First-principles data

- Mn6RuPtN2 (P4/mmm): LDA (remark: doubtful) magnetic moment per atom 1.11 μB per atom
- Au2Cu2BiSb (I4mm): GGA-PBEsol mass per unit volume 12.48 g/cm^3, nearest-neighbor distance averaged over all atoms 2.704 Å, cell parameter a 4.176 Å, avg. NN distance at the Bi site (9 neighbors) 2.950 Å
- C15 CaAl2: PET-OMAD-S (machine-learned potential) volume 20.9 Å^3/atom; vs experiment: volume 21.49 Å³/atom (diffraction)
- Ba2TiPbO6 (Fm-3m, cubic): optB88-vdW (remark: doubtful) directionally averaged hole effective mass (harmonic mean) 1.273 m0
- SnBi (Fm-3m): WC (remark: doubtful) avg. Fermi velocity vF 12.87 10⁵ m/s
- PtSSe (C2/m, monoclinic), +3% (010) biaxial strain: PBE+D3(BJ) maximum first-shell S–neighbour separation r_max 2.421 Å, lattice strain Δd/d0 of the (010) planes -1.385 %
- K2NiF4-type Ba2RuO4, uniaxial strain ε = +2% along [100]: GGA-PBE density of states N(E) averaged over approximately EF ± 0.2 eV 0.559 states/eV per atom, strain energy 1.516 meV per atom, tension-positive uniaxial stress 1.826 GPa
- MnCoB2 (Pmn21, orthorhombic), uniaxial strain ε = +1% along [100]: revPBE magnetic moment per atom 0.47 μB per atom; vs experiment: unstrained Co0.5Mn0.5B (alloy, Pnma): saturation moment per atom 0.4245 μB (VSM)